With MACE-MPA-0 (machine-learned potential), we obtain for BaGa2B2O7 (#155) a formation energy from the elements of -2.49 eV per atom.

In the lab, C2N2S3 (Pnma) at ambient pressure shows a volume of 19.37 Å³/atom (diffraction). With r2SCAN+D3(BJ), we obtain for C2N2S3 (Pnma) (at 2 GPa) a cell volume per atom of 16.8 Å³/atom.

With PET-OMat-S (machine-learned potential), we obtain for La3Ag3Si2Ge (#189) a formation energy from the elements of -0.56 eV per atom.

Calculations on Ag2TiN2 (#164) with DFT-PBEsol yield a cell volume per atom of 12.1 Å³/atom.

With HSE03, we obtain for HfSn3S6Se2 (#156) ((10-10) plane strained biaxially by +1.5%) a theoretical direct band gap of 1.538 eV.

Calculations on NaPuCO5 (#194) with DFT-r2SCAN (remark: doubtful; without LO-TO splitting) yield a top zone-centre optical mode of 1475 cm^-1.

With DFT (LDA), we obtain for Al5SiS4 (#87) (at 4 GPa) an average DOS within approximately ±0.2 eV of the Fermi level of 0.256 states/eV per atom.

With DFT-PBEsol, we obtain for TiVGe4 (F222) (+1.6% biaxial strain in the (001) plane) an average DOS within approximately ±0.2 eV of the Fermi level of 0.468 states/eV per atom, an energy relative to the unstrained structure of 5.570 meV per atom and a mean in-plane normal stress in the tension-positive convention of 3.719 GPa.

With GW (G0W0 from HSE06), we obtain for GeSi5 (C222) (-1.5% biaxial strain in the (001) plane) a theoretical energy gap of 0.95 eV.

Calculations on Ti2Co3Zn (#164) with SevenNet-0 (machine-learned potential) yield a softest optical mode frequency at q = 0 (negative if unstable) of 70.42 cm^-1.

With DFT-PBEsol, we obtain for KBaGeO3F (#187) a formation energy from the elements of -2.19 eV per atom.

With DFT-PBEsol, we obtain for Fe2PdMn6 (#12) (keeping the Fe2PdNi6 lattice) (remark: doubtful) a theoretical energy gap of 0.00 eV.